We ran GGA-PBE on cinnabar-phase cadmium telluride (+1.5% isotropic strain within the (0001) plane) and found that its volume is 32.4 Å³ per atom. Experimentally, unstrained CdTe (F-43m) has a volume of 34.01 Å³/atom (diffraction).
We ran MEAM (force field) on MnCo in Pm$\bar{3}$m, no. 221 and found that its volume is 11.4 Å³ per atom.
When Ba$_{2}$ZrSnO$_{6}$ in P4/mmm, no. 123 (P4/mmm atomic arrangement with 67% mixed pairs) is calculated with BLYP, the volume is 15.6 Å³ per atom.
We ran SevenNet-0 (machine-learned potential) on CaPbHf2O6 in P4/mmm and found that its volume is 14.1 Å³ per atom.